In4P2BiSb [Cm] by GGA-PBE -> density of states within about 0.2 eV of the Fermi energy 0.103 states/eV per atom
WMoO6 [P4/mmm] by LDA (remark: doubtful) -> density of states within about 0.2 eV of the Fermi energy 0.096 states/eV per atom
Sr3O2S [P-3m1, no. 164] by AM05 -> computed band gap 2.21 eV
Sc2V2NiCu [P4/mmm] by r²SCAN -> density of states within about 0.2 eV of the Fermi energy 0.854 states/eV per atom
LiPSe2 [Cc] by r²SCAN -> harmonic mean of the directional hole effective masses 0.574 m₀
elpasolite dipotassium sodium aluminum hexafluoride by GGA-PBEsol (remark: without LO-TO splitting) -> ω_max(Γ) 574 cm^-1; vs lab value: highest zone-centre phonon = 590 cm⁻¹ (infrared band)
ordered PtS0.75Se1.25 [P3m1, no. 156], P3m1 site ordering, fraction of unlike pairs = 12% by optB88-vdW (remark: doubtful: it includes the strain energy of another functional's geometry) -> relative energy vs. the P3m1 ordering with 25% heteroatomic pairs 0.926 meV per atom
In4As3P [P-43m] by r²SCAN -> Hill-averaged Poisson ratio 0.286, Vickers hardness H_V from an empirical formula 4.555 GPa, speed of sound (longitudinal, polycrystalline) 4.340 km/s, polycrystalline transverse sound velocity 2.376 km/s, elastic Debye temperature θ_D 260.4 K
B2 MnNi, at the lattice parameters of MnZn by r²SCAN -> density of states within about 0.2 eV of the Fermi energy 0.348 states/eV per atom, ⟨v_F⟩ 6.242 10⁵ m/s, spin polarisation of the electronic states near the Fermi level -6.45 %, max. atomic spin moment m_s 3.981 μ_B
Al4C2Ge [R3m, no. 160], at 6 GPa by GGA-PBE -> computed band gap 0.00 eV
GeSSe [P3m1] by PET-OMat-S+D3(BJ) (machine-learned potential) -> compression modulus 37 GPa
delafossite LuAgO2 [R-3m, no. 166] by LDA (VWN) -> computed min. direct gap 2.942 eV